| crystal | symmetry | system | theory | remark | heat of formation [eV atom⁻¹] | experiment |
|---|---|---|---|---|---|---|
| Ag₂CuAsS₄ | Ama2, No. 40 | - | MACE-MPA-0 (machine-learned potential) | - | -0.04 | - |
| SnSb₄Se₇ | P-3m1, No. 164 | - | LDA | - | -0.29 | - |
| Ba₃Cu₂P₄ | C2/m, No. 12 | - | HSE06 | - | -0.82 | - |
| CdNi4Ga3 | R-3m | - | vdW-DF-cx | doubtful: it includes the strain energy of another functional's geometry | -0.26 | - |
| Y₄SiPTeSe | Imma, No. 74 | C2/m atomic arrangement with 50% mixed pairs | r2SCAN+SOC | doubtful: it includes the strain energy of another functional's geometry | -1.68 | - |
| Mg₃CdZn₃O₇ | R3m, No. 160 | - | SevenNet-0 (machine-learned potential) | - | -1.89 | - |
| RuWO₄ | Cmmm, No. 65 | - | RPA@r2SCAN | - | -1.57 | - |
| Ba₄Hf₃SnO₁₂ | P4/mmm, No. 123 | - | PBEsol | - | -3.23 | - |
| ordered GaP₀.₇₅As₀.₂₅ | I-42m, No. 121 | - | HSE06 | - | -0.50 | - |
| copper zinc tin sulphide | Ama2, No. 40 | - | MACE-MPA-0 (machine-learned potential) | - | -0.46 | Cu2ZnSnS4 (I-4): formation enthalpy = -468 kJ/mol, or -0.606 eV per atom (at 298 K, by reaction calorimetry from simple sulphides) |
| Sr₂ZrIrO₆ | C2/m, No. 12 | - | BEEF-vdW | doubtful: it includes the strain energy of another functional's geometry | -2.53 | - |
| Rb₂NbBr₂I₄ | I4/mmm, No. 139 | - | rVV10 | doubtful: it includes the strain energy of another functional's geometry | -1.37 | - |
| Nb₄Mn₄Ni₄Zn₃Ga | P-43m, No. 215 | - | r2SCAN | - | -0.01 | - |
| Sc₂FeC₂ | C2/m, No. 12 | - | PBEsol | - | -0.45 | - |
| AgAuZnSiTe₄ | I-4, No. 82 | - | HSE06 | - | -0.23 | - |
| NpCo₂Ge₂ | I4/mmm, No. 139 | - | PBEsol | - | -0.25 | - |